rock-salt ScN (Fm-3m)
functional: PW91
formation enthalpy: -1.97 eV/atom
experiment: formation enthalpy -75 kcal/mol (298 K)

hexagonal SiCO4 (P63mc)
functional: PBE0@PBE
calculated minimum direct band gap: 8.318 eV

monoclinic copper gallium iodide CuGaI4 (P2/m), under an applied pressure of 6 GPa
functional: r2SCAN+D4
calculated energy band gap: 0.00 eV

ZrSSe, sheet, -0.8% biaxial strain in its plane
functional: PBEsol
E_vac − E_CBM: 5.22 eV

monoclinic SnSi5C6 (Cm), (001) in-plane biaxial strain of +2.4%
functional: PBE
calculated energy band gap: 1.09 eV

rhombohedral KBe2BO3F2 (R32), -1.6% [11-20] uniaxial strain
functional: PBEsol
unit-cell parameter c: 18.94 Å
density: 2.408 g/cm3
mean nearest-neighbour distance: 1.594 Å
shortest B nearest-neighbour distance: 1.369 Å
longest center-to-vertex distance in the B coordination polyhedron: 1.372 Å
mean strain normal to the load axis: 0.587 %
experiment: unstrained KBe2BO3F2 (R32): a = 4.427, c = 18.744 Å, density 2.4 g/cm³ (single crystal)

trigonal ordered Mg0.5Zn0.5O (P3m1), (0001) in-plane biaxial strain of +2%
functional: PET-OMat-S (machine-learned potential)
remark: without LO-TO splitting
highest optical phonon frequency at Γ: 498 1/cm

cubic niobium aluminum antimonide Nb6AlSb (Pm-3)
functional: PBE+D2
DOS within ~0.2 eV of EF: 1.349 states/eV per atom

cubic SrRuO3 (Pm-3m)
functional: PBEsol
DOS within ~0.2 eV of EF: 0.603 states/eV per atom
spin polarization near the Fermi level: 8.20 %
largest atomic spin magnetic moment: 0.960 μB
experiment: SrRuO3 (perovskite, Pnma): ordered moment 1.4 μB (for Ru, neutron diffraction)

trigonal cobalt tin nitride CoSnN2 (P3m1)
functional: BLYP
mean atomic volume: 13.9 Å3/atom

trigonal Mg3Si2GeAs6 (P31m)
functional: PBEsol
DOS within ~0.4 eV of EF: 0.306 states/eV per atom

orthorhombic sodium silver copper oxide Na2AgCuO4 (Amm2)
functional: PBE
average electron effective mass: 0.96 m₀

hexagonal IrRhPt6 intermetallic (P-6m2)
functional: rev-vdW-DF2
DOS within ~0.2 eV of EF: 1.854 states/eV per atom

Hg2Ga (P-62m)
functional: SevenNet-l3i5 (machine-learned potential)
remark: without LO-TO splitting
highest optical phonon frequency at Γ: 75 1/cm

trigonal rubidium gold selenide RbAu3Se2 (P-3m1)
functional: PBEsol+D3(BJ)
mean atomic volume: 24.9 Å3/atom
experiment: volume 28.17 Å³/atom (diffraction)

Ga2PN (P-4m2), at 8 GPa
functional: PBEsol
frequency of the lowest Γ-point optical mode (negative values denote imaginary frequencies): 124.0 1/cm

cubic MgIr2Al intermetallic (Fm-3m)
functional: WC
DOS within ~0.2 eV of EF: 0.310 states/eV per atom
Fermi velocity averaged over the Fermi surface: 8.776 10⁵ m/s

Au2PdIn (P4/mmm), -3% biaxial strain in the (001) plane, other dimensions held
functional: PBEsol
frequency of the lowest Γ-point optical mode (negative values denote imaginary frequencies): 88.44 1/cm

Cr3NiBi4 (P-3m1)
functional: SevenNet-l3i5 (machine-learned potential)
remark: without LO-TO splitting
highest optical phonon frequency at Γ: 182 1/cm

tetragonal V2CP (P4/mmm)
functional: TPSS
DOS within ~0.2 eV of EF: 0.785 states/eV per atom
Fermi velocity averaged over the Fermi surface: 4.071 10⁵ m/s

hexagonal ScB7N8 (P-6m2)
functional: vdW-DF2
remark: doubtful: it includes the strain energy of another functional's geometry
formation enthalpy: -0.55 eV/atom

monoclinic HfSnGeSiS8 (P2)
functional: MACE-MPA-0 (machine-learned potential)
mean atomic volume: 21.1 Å3/atom

hexagonal TaWSe2Te2 (P-6m2), ε_biax = +1.5% in the (0001) plane, all other strains zero
functional: LDA
DOS within ~0.2 eV of EF: 0.783 states/eV per atom

trigonal Pt2In3 intermetallic (P-3m1)
functional: PBEsol
remark: doubtful: the average over energy may be far from the value at the Fermi level itself, and can even change the other way
DOS within ~0.2 eV of EF: 0.237 states/eV per atom

cubic copper manganese sulfide CuMn2S4 (Fd-3m), under an applied pressure of 1.5 GPa
functional: HSEsol
magnetization M: 1.00 μ_B/atom

WMo3O12 (Pm), +0.75% uniaxial strain along [100]
functional: vdW-DF-cx
hole conductivity effective mass (directional harmonic mean): 1.748 m₀

trigonal Ga6PAs5 (P3m1)
functional: revPBE+D3
average electron effective mass: 0.05 m₀

tetragonal Pt2CuAl intermetallic (P4/mmm), +3% [110] uniaxial strain
functional: EAM (force field)
remark: doubtful: it relaxed to a cell whose proportions differ from the given one's by over 8%
energy relative to the unstrained structure: 6.409 meV per atom
tension-positive uniaxial stress: 4.724 GPa

orthorhombic Pb11Bi intermetallic (Pmm2), -1.6% [001] uniaxial strain
functional: PET-MAD-S 1.6 (machine-learned potential)
mean atomic volume: 31.3 Å3/atom

orthorhombic Zr3SiO8 (Amm2), same cell size and shape as Zr3TiO8
functional: r²SCAN
mean nearest-neighbour distance: 1.942 Å
mean distance between the silicon site and the 4 closest atoms: 1.849 Å

zinc-blende AlAs (F-43m), at 6 GPa
functional: PBE+D3(BJ)
remark: without LO-TO splitting
highest optical phonon frequency at Γ: 390 1/cm
experiment: AlAs (zinc blende, F-43m) at ambient pressure: highest zone-centre phonon 363 cm⁻¹ (Raman)

orthorhombic tantalum rhenium silicide TaReSi (Ima2), ε_biax = +1.5% in the (100) plane, all other strains zero
functional: r²SCAN
DOS within ~0.4 eV of EF: 0.430 states/eV per atom
energy relative to the unstrained structure: 12.88 meV per atom
average in-plane stress (tensile positive): 8.869 GPa